Computed values

HSE run on Y3ZrO6 in R-3, #148 finished: calculated energy gap = 0.5 eV
HSE run on ScPdSb in P63mc, #186 finished: calculated energy gap = 0.0 eV; vs experiment: ScPdSb (F-43m): band gap = 0.23 eV